Simulation summary

compound; space group; system; method; remark; result; measured
KScS₂; P6₃/mmc, #194; -; LAK; -; calculated minimum direct band gap 3.163 eV; -
NpAl₃; Pm3̄m, #221; +3% uniaxial strain along [110]; LDA+SOC; not the ground state; "density of states within about 0.2 eV of the Fermi energy 1.416 states/eV per atom; highest spin moment of any atom 2.903 μB; magnitude of the largest atomic orbital magnetic moment 3.042 μB"; unstrained NpAl3 (Pm-3m): ordered moment 1.3 μB (polycrystal, for Np, neutron diffraction and 237Np Mössbauer spectroscopy)
GeClI; Pnma; -; optB88-vdW; doubtful; hole effective mass mh* harmonically averaged over directions 0.842 m0; -
magnesium metagermanate (MgGeO₃); R3, #146; -1.2% biaxial strain in the (0001) plane; r2SCAN; -; conduction-band effective mass 0.34 m0; -
L21 Co₂FeAl; -; +2.4% biaxial strain in the (110) plane; PBEsol; -; net magnetization 1.24 μ_B/atom; unstrained Co2FeAl (L2_1, Fm-3m): saturation moment per atom 1.23 μB
Zr₂Mn₃Ga; P6₃/mmc, #194; -; PBE; -; highest spin moment of any atom 0.000 μB; -
Ir4Bi4TeS3; R3; -; LDA; -; conduction-band effective mass 0.38 m0; -
SbAs₃Se₂Te₄; Pm, #6; -; r2SCAN+D3(BJ); doubtful; k at 589 nm 5.113; -